Computed values

Calculations on Zn3MoN4 in Pmn2_1 with PET-OMAD-S (machine-learned potential) yield an E_form of -0.31 eV per atom.
Calculations on ordered Sn0.5Si0.5C4 in Cm with PBEsol yield a frequency of the lowest Γ-point optical mode (negative values denote imaginary frequencies) of 162.2 cm⁻¹.
Calculations on ordered Cd0.5Mg0.5Te in P-4m2 with PBE yield a harmonic mean of the directional hole effective masses of 0.284 m_0.
With PBE+U, we obtain for AgInV2O6 in P4/mmm a N(E) within ~0.2 eV of EF of 0.268 states/eV per atom and a spin polarisation of the electronic states near the Fermi level of 63.74 %.
Calculations on ordered Hg0.5Cd0.5Te in R3m (in the unit cell of HgZnTe2) with r²SCAN yield a nearest-neighbor distance averaged over all atoms of 2.745 Å and a ⟨dNN⟩ (Cd site, 4-fold coordination) of 2.742 Å.
Calculations on LiPbSn in P63/mmc with AM05 yield a mean atomic volume of 25.7 Å3/atom.
With PBE, we obtain for ScIn2AlN4 in Fmmm a density ρ of 6.406 g cm⁻³, a nearest-neighbor distance averaged over all atoms of 2.188 Å, a lattice parameter along the a axis of 6.334 Å, a lattice constant b of 9.066 Å and a lattice constant c of 12.91 Å.
With revPBE, we obtain for Ag in Im-3m a N(E) within ~0.2 eV of EF of 0.287 states/eV per atom and a Fermi velocity averaged over the Fermi surface of 13.71 10⁵ m/s.
With GFN1-xTB (tight binding), we obtain for WCo2Ni2Si7 in R3m (remark: doubtful: it relaxed to a cell whose proportions differ from the given one's by over 8%) a mean atomic volume of 15.5 Å3/atom.
With rev-vdW-DF2, we obtain for SnReSe4 in P-6m2 ((0001) plane strained biaxially by +1.6%) a N(E) within ~0.2 eV of EF of 0.501 states/eV per atom, an E_strain of 5.123 meV atom⁻¹ and an avg. in-plane stress (+ = tension) of 2.391 GPa.
With GLLB-SC, we obtain for AlBN2 in P3m1 ((0001) plane strained biaxially by -1%) a harmonic mean of the directional hole effective masses of 0.851 m_0.
Calculations on ZnGaAlO4 in Imma ((001) plane strained biaxially by +2.4%) with HSE06@PBE yield a calculated minimum direct band gap of 4.893 eV.
Calculations on KTaO3 in Pm-3m (-1% biaxial strain in the (001) plane) with PBE yield a frequency of the lowest Γ-point optical mode (negative values denote imaginary frequencies) of -117.1 cm⁻¹.
In the lab, FeB (Pnma) shows a volume of 8.23 Å³/atom (300 K, diffraction). Calculations on FeB in Pnma with PBEsol yield a mean atomic volume of 7.7 Å3/atom.
With PBEsol, we obtain for HfGe2 in Cmcm a N(E) within ~0.2 eV of EF of 0.269 states/eV per atom.
Calculations on YScInN3 in I4mm ((100) plane strained biaxially by +1%) with PET-OMAD-S (machine-learned potential) yield an E_strain of 2.605 meV atom⁻¹ and an avg. in-plane stress (+ = tension) of 3.351 GPa.
Calculations on Li2NbBiO6 in R-3 (+3% biaxial strain in the (0001) plane) with SevenNet-0 (machine-learned potential) yield an E_strain of 11.30 meV atom⁻¹ and an avg. in-plane stress (+ = tension) of 4.991 GPa.
With SevenNet-0+D3(BJ) (machine-learned potential), we obtain for HfSi2N4 in Cc (4 GPa) a mean atomic volume of 10.5 Å3/atom.
Calculations on SnGeSi2O8 in C2 (-2% uniaxial strain along [100]) with PBE yield a conduction-band effective mass of 0.61 m_0.
With PET-OMat-S (machine-learned potential), we obtain for Ca2SnPCl3 in P4/mmm a bulk modulus K of 41 GPa.
With PBE, we obtain for a 2D sheet of HfZrSe2Te2 (both in-plane lattice constants changed by +2.4%) an ionization potential of 4.88 eV.
Calculations on HfNiSi in F-43m (-0.75% biaxial strain in the (001) plane) with PET-OMat-S (machine-learned potential) yield a frequency of the lowest Γ-point optical mode (negative values denote imaginary frequencies) of 244.0 cm⁻¹.
In the lab, WMoS2Se2 (alloy, P63/mmc) shows an optical gap of 1.74 eV (nanostructure, UV-Vis absorbance). With LDA, we obtain for WMoS2Se2 in P3m1 a calculated minimum direct band gap of 1.430 eV.
When Rh2S3 (Pbcn) at ambient pressure is measured, the density is 6.4 g/cm³ (298 K). Calculations on Rh2S3 in R-3c (1.5 GPa) with PBE yield a lattice parameter along the a axis of 5.985 Å, a lattice constant c of 15.79 Å, a density ρ of 6.140 g cm⁻³, a nearest-neighbor distance averaged over all atoms of 2.350 Å, a smallest first-neighbour distance of sulfur of 2.350 Å and a maximum first-shell S–neighbour separation r_max of 2.393 Å.
With PET-OMAD-S (machine-learned potential), we obtain for Cd5ZnS5Se in P3m1 an E_form of -0.63 eV per atom.
Calculations on a sheet of LiAlI4 with HSE06 yield a calculated band gap Eg of 2.55 eV.
Calculations on Sn2SSe in R-3m (at 0.5 GPa) with PBEsol yield a lattice parameter along the a axis of 4.121 Å, a lattice constant c of 20.14 Å, a density ρ of 5.859 g cm⁻³ and a nearest-neighbor distance averaged over all atoms of 2.892 Å.
With AM05, we obtain for HfW2NbO8 in P2/m a mean atomic volume of 11.6 Å3/atom.
Calculations on a 2D sheet of CdI2 (both in-plane lattice constants changed by +0.8%) with LDA yield an ionization potential of 6.54 eV.
Calculations on NbTaSi2 in P4/mmm with PET-OMat-S (machine-learned potential) yield a single-crystal elastic constant C44 of 14.95 GPa, a ν_VRH of 0.367, a polycrystalline longitudinal sound velocity of 5.023 km s⁻¹, a transverse acoustic velocity vT in polycrystalline form of 2.304 km s⁻¹ and a ΘD (elastic) of 299.3 K.
With PBE, we obtain for RuH3 in R-3c a N(E) within ~0.4 eV of EF of 0.478 states/eV per atom, a spin polarisation of the electronic states near the Fermi level of -13.16 % and a maximum local spin moment of 0.326 μ_B.
Experimentally, Pt (Fm-3m) has a bulk modulus of 277 GPa (isothermal). Calculations on Pt with AM05 yield a bulk modulus K of 288 GPa.